compound & space group & system & method & result & lab value \\
\hline
Cd$_{7}$S$_{5}$Se$_{2}$ & I$\bar{4}$m2 & neutral Se self-interstitial, 28-atom cell & DD-RSH-CAM & calculated largest E$_{g}$ near the Fermi energy 1.979 eV; calculated HOMO-LUMO energy gap ΔE$_{HL}$ 1.979 eV & - \\
zircon-type lutetium orthovanadate & I4$_{1}$/amd & substitutional Ta impurity at the Lu site, 1 in 6 & r²SCAN & calculated largest E$_{g}$ near the Fermi energy 2.669 eV; calculated HOMO-LUMO energy gap ΔE$_{HL}$ 0.000 eV & undoped LuVO4 (I41/amd): band gap 3.87 eV (luminescence excitation spectra) \\
CrRh$_{2}$ & Cmcm & (010) facet, 13.7 Å film & PBEsol & E$_{surf}$ 3.21 J/m2 & - \\
W$_{5}$MoAlNi & Pmm2 & - & LDA & electronic density of states near the Fermi level (within about 0.4 eV) 0.674 states/eV per atom & - \\
HfPdSi & P-62m & (10-10) surface, 7.6 Å film & r²SCAN & workfunction 4.14 eV & - \\
vanadium(III) fluoride & Pnma & (001) facet, 7.8 Å film & r²SCAN & workfunction 6.47 eV & - \\
ordered In$_{0.25}$Al$_{0.75}$P$_{0.25}$As$_{0.75}$ & R3m & (11$\bar{2}$0) facet, 10.1 Å film & HSE06 & electron affinity (EA) 4.25 eV & - \\
Ta4W3Mo4 & C2/m & (110) surface, 8.9 Å film & HSE06 & workfunction 4.56 eV & - \\